DFT results

We ran r2SCAN meta-GGA on Fe3Co2RhSi2 [P-4m2] and found that its volume per atom is 11.5 Å³ per atom.
We ran r2SCAN meta-GGA on Cs2KBiF6 [Fm-3m] and found that its volume per atom is 22.1 Å³ per atom. As measured, it has a volume of 21.83 Å³/atom (diffraction).